formula  symmetry  system  measured  method  remark  result
tetragonal zirconium(IV) oxide  -  substitutional Nb impurity at the Zr site, 1 in 8  -  PBEsol  -  energy of substitution 3.34 eV
β-titanium  -  -  volume = 17.68 Å³/atom (298 K, diffraction)  PBE  -  V/N 17.2 Å^3/atom
aluminum(III) oxide  -  (100) slab, about 12 Å thick  -  PBEsol  -  calculated smallest direct gap 4.507 eV
PtPdSe₂S₂  P2₁, No. 4  neutral Pt monovacancy, 24-atom cell, from the pure elements  -  PBE  doubtful: it includes the strain energy of another functional's geometry  energy of formation 1.73 eV
(112̄0) MgHgZn₂S₄ surface  P3m1, No. 156  5.9 Å film  -  HSE06@PBE  -  calculated band gap 3.23 eV
ScV4N5  P4/mmm  -  -  PBE  doubtful: it includes the strain energy of another functional's geometry  formation enthalpy -0.55 eV per atom
Pt₂NiCd  C2/m, No. 12  -  -  LDA (VWN)  -  near-Fermi-level density of states (DOS, window half-width ≈ 0.2 eV) 0.951 states/eV per atom; average vF 3.430 10⁵ m/s
CsRbSBr₃I₃  R3m, No. 160  -  -  r2SCAN  -  orientationally averaged effective hole mass (harmonic average) 0.924 m_e